PET-OMAD-S (machine-learned potential) predicts that CsKPdBr4 in Pmmm, orthorhombic has a volume of 37.0 Å³ per atom.
Stillinger-Weber (force field) gives ordered HgS0.5Te0.5 in Cm, monoclinic a volume of 29.0 Å³ per atom.
vdW-DF-cx gives fluorite-type LuH2 in Fm-3m (+1.5% biaxial strain in the (110) plane) a volume of 10.5 Å³ per atom. In experiments on unstrained LuH2 (Fm-3m), the volume is 10.62 Å³/atom (diffraction).
DFT (PBE) predicts that ordered Mg0.5Zn0.5O in R3m, rhombohedral (+0.8% biaxial strain in the (0001) plane) has a volume of 12.4 Å³ per atom.
PET-OMAD-S (machine-learned potential) predicts that marcasite RuP2 has a volume of 14.3 Å³ per atom. Experimentally, it has a volume of 14.42 Å³/atom (diffraction).
DFT (PBEsol) predicts that Na6CS in P-6m2 has a volume of 21.2 Å³ per atom.
PET-OMAD-S (machine-learned potential) gives cuprite Cu2O (-1.2% biaxial strain in the (111) plane) a volume of 12.6 Å³ per atom. Experiment gives unstrained Cu2O (Pn-3m) a volume of 12.97 Å³/atom (diffraction).
r2SCAN meta-GGA predicts that ordered Mg0.5Zn0.5S0.5Se0.5 in P3m1, trigonal (+3% biaxial strain in the (0001) plane) has a volume of 23.6 Å³ per atom.
DFT (PBEsol) gives ordered In0.8Al0.2P in Cm, monoclinic (-2.25% uniaxial strain along [010]) a volume of 24.0 Å³ per atom.
DFT (PBEsol) gives ordered Ti0.5Hf0.5Se2 in Imma, orthorhombic a volume of 22.9 Å³ per atom.
DFT (PBE) predicts that rock-salt YbS (remark: doubtful) has a volume of 22.6 Å³ per atom. When it is measured, the volume is 22.87 Å³/atom (diffraction).
MACE-MPA-0 (machine-learned potential) gives Y2InBN4 in Cm, monoclinic a volume of 18.0 Å³ per atom.
DFT-LDA gives ordered Sn0.3Ge0.6Si0.1 in R3m, rhombohedral a volume of 24.9 Å³ per atom.
PET-OMAD-S (machine-learned potential) gives PbCd5Se6 in P3m1, trigonal (-1.2% biaxial strain in the (0001) plane) a volume of 29.3 Å³ per atom.
PBE+D3(BJ) predicts that Hf2ZrSnS8 in P2/m, monoclinic (+1.2% biaxial strain in the (001) plane) has a volume of 22.3 Å³ per atom.
vdW-DF2 predicts that Pb2NiN2 in I4/mmm, tetragonal (at 4 GPa) has a volume of 19.0 Å³ per atom.
optB86b-vdW predicts that TiCoCuAl in Pmm2 has a volume of 13.0 Å³ per atom.
Vashishta (force field) predicts that 2H-SiC in P63mc (+0.75% biaxial strain in the (10-10) plane) has a volume of 10.3 Å³ per atom. In the lab, unstrained SiC (P63mc) shows a volume of 10.34 Å³/atom (diffraction).
DFT (PBEsol) gives ordered Ga0.5Al0.5N in R3m, rhombohedral a volume of 10.9 Å³ per atom.
MACE-MPA-0 (machine-learned potential) predicts that InGaO3 in Cm, monoclinic (-1.5% biaxial strain in the (100) plane) has a volume of 12.4 Å³ per atom. In the lab, unstrained InGaO3 (P63/mmc) shows a volume of 11.42 Å³/atom (diffraction).
r2SCAN meta-GGA predicts that C14 Laves phase ZrRe2 has a volume of 17.3 Å³ per atom.
DFT (PBEsol) gives NaInB2C2 in P-3m1, trigonal (at 3 GPa) a volume of 10.6 Å³ per atom.
rev-vdW-DF2 predicts that PdSe2 in Pbca has a volume of 20.1 Å³ per atom. Measurements on PdSe2 (Pbca) find a volume of 21.20 Å³/atom (diffraction).
PET-MAD-S 1.6 (machine-learned potential) gives ScGa2Y3N6 in Cm, monoclinic a volume of 15.0 Å³ per atom.
PBE+D3(BJ) predicts that α-CuAlCl4 (-0.5% uniaxial strain along [001]) has a volume of 23.7 Å³ per atom. Experimentally, unstrained CuAlCl4 (Pna21) has a volume of 25.06 Å³/atom (293 K, diffraction).
DFT-LDA gives TaTiSi2 in R-3m, rhombohedral a volume of 15.9 Å³ per atom.
SevenNet-l3i5 (machine-learned potential) gives KSbP2 in Fd-3m, cubic a volume of 42.9 Å³ per atom.
SevenNet-0+D3(BJ) (machine-learned potential) gives Cu2CdSnO4 in C2/m, monoclinic a volume of 14.1 Å³ per atom.
PET-MAD-S 1.6 (machine-learned potential) gives ZrSiO4 in C2/m, monoclinic a volume of 12.2 Å³ per atom. Experiment gives ZrSiO4 (I41/amd) a volume of 10.88 Å³/atom (diffraction).
MEAM (force field) gives hexagonal close-packed Mn a volume of 12.5 Å³ per atom. In experiments on Mn (I-43m), the volume is 12.20 Å³/atom (diffraction).
r2SCAN meta-GGA predicts that LaLuSc2O6 in P-3m1, trigonal has a volume of 14.1 Å³ per atom.
EAM (force field) gives Co2PdPt in P21/m, monoclinic a volume of 13.0 Å³ per atom.